Calculated properties

Task: estimate the GGA-PBEsol result for Ga3Al3AsP5 (Cm).
Answer: theoretical VBM–CBM gap 1.4 eV

Task: estimate the r²SCAN result for Re2AlB2 (Cmmm).
Answer: cell volume per atom 11 Å³ per atom

Q: What does PBE+D3(BJ) give for SnPtSe4 (P2/m)?
A: The a is 5.347 Å, the cell parameter along the b axis is 3.820 Å, the length of lattice vector c is 6.583 Å, the calculated density is 7.778 g/cm3, the average nearest-neighbor distance ⟨d_NN⟩ is 2.567 Å and the ∠(a, c) of the conventional cell is 90.95 °.

Q: What does GGA-PBE give for a free-standing 2D crystal of 2H-WSSe (4L) (remark: doubtful)?
A: The IP is 5.7 eV.

Q: What does LDA give for a free-standing 2D crystal of In4Ga2Se5S (Cm) (thickness 1 layer) (remark: doubtful)?
A: The IP is 6.0 eV.

Task: estimate the r2SCAN+D3(BJ) result for a V_Ge^0 center in W2GeSi3 (Amm2) (36-site supercell).
Answer: average DOS within approximately ±0.4 eV of the Fermi level 0.275 states/eV per atom

Q: What does GGA-PBEsol give for Zn substituting for Al in Cu3Al (P21/m) (25% Zn)?
A: The average DOS within approximately ±0.4 eV of the Fermi level is 0.276 states/eV per atom.

Task: estimate the GGA-PBE result for Cs2PtC2 (P-3m1).
Answer: cell volume per atom 30 Å³ per atom
Measurements on it find a volume of 28.71 Å³/atom (diffraction).

Q: What does PET-OMat-S (machine-learned potential) give for a (100) slab of In3P2Sb (I-4m2) (slab thickness = 8.6 Å)?
A: The surface energy γ is 0.4 J/m².

Task: estimate the GGA-PBE result for the (11-20) surface of In2GaAs2Sb (P3m1) (6.6 Å film).
Answer: surface energy γ 0.4 J/m²

Q: What does MACE-MPA-0 (machine-learned potential) give for a (100) slab of BaAl4 (I4/mmm) (slab thickness = 4.5 Å)?
A: The surface energy γ is 0.7 J/m².

Task: estimate the GGA-PBEsol result for a thin (11-20)-oriented layer of SrAlGe (film thickness ~11 Å, plane indexed on the ordered lattice, Zn replacing the outermost Al atoms).
Answer: average nearest-neighbor distance ⟨d_NN⟩ 2.695 Å, z_max − z_min of the atomic positions 8.871 Å and minimum distance d_min from a substitution site to any atom in the rest of the slab 2.380 Å

Q: What does GGA-PBE give for a Fe_Pt center in PtZnSn2 (P-3m1) (substitution level 1/9)?
A: The a is 4.384 Å, the length of lattice vector c is 5.218 Å, the mean dopant–neighbour distance over the 8 closest atoms is 2.663 Å and the relative change in volume per atom is -0.721 %.

Task: estimate the r²SCAN result for a V_N^0 center in MoN (P6_3/mmc) (supercell size: 32 atoms, chemical potential limit: Mo-rich).
Answer: formation energy 0.6 eV

Q: What does r²SCAN give for a neutral Si vacancy (next to 3 Mo, 5 Si, 1 Ta and 1 W) in TaWMoSi6 (Fmm2) (27-atom cell)?
A: The mean radial displacement of the defect's first coordination shell (positive outward) is 0.009 Å and the maximum host-atom displacement is 0.130 Å.

Task: estimate the PBE+D3(BJ) result for a (11-20) slab of ZnSiCS (R3m) (slab thickness = 6.6 Å).
Answer: IP 4.9 eV